- tetragonal Ta4N3 (space group No. 139), uniaxially strained by +1.6% along [001]: PET-OMat-S (machine-learned potential) cell volume per atom 12.1 Å³/atom
- KBrF2 (space group P63/mmc): DFT (r2SCAN) electron effective mass m* 1.08 m_0
- Ta2WTi (space group Fm-3m), on the lattice of Ta2WRu: LDA+SOC average DOS within approximately ±0.2 eV of the Fermi level 1.324 states/eV per atom
- tetragonal ordered AlP0.25Sb0.75 (space group No. 121): DFT (r2SCAN) calculated density 3.887 g/cc, average nearest-neighbor distance ⟨dNN⟩ 2.506 angstrom, lattice parameter a 6.000 angstrom, length of lattice vector c 11.97 angstrom, average P-site bond length (4 nearest neighbors) 2.412 angstrom
- YZn2Al2 (space group I4/mmm): DFT (r2SCAN) lowest optical-branch frequency at the BZ center (negative for an imaginary mode) 100.1 1/cm
- tetragonal BaSe3 (barium triselenide) (space group No. 113), uniaxially strained by +1.2% along [100]: PET-MAD-S 1.6 (machine-learned potential) cell volume per atom 28.9 Å³/atom; vs experiment: unstrained BaSe3 (P-421m): volume = 28.15 Å³/atom (diffraction)
- cubic CaTiF6 (calcium hexafluorotitanate) (space group No. 225): PET-MAD-S 1.6 (machine-learned potential) formation energy -3.93 eV/atom
- monoclinic HfZr5Al3N3 (space group No. 8): r2SCAN+rVV10+SOC formation energy -1.22 eV/atom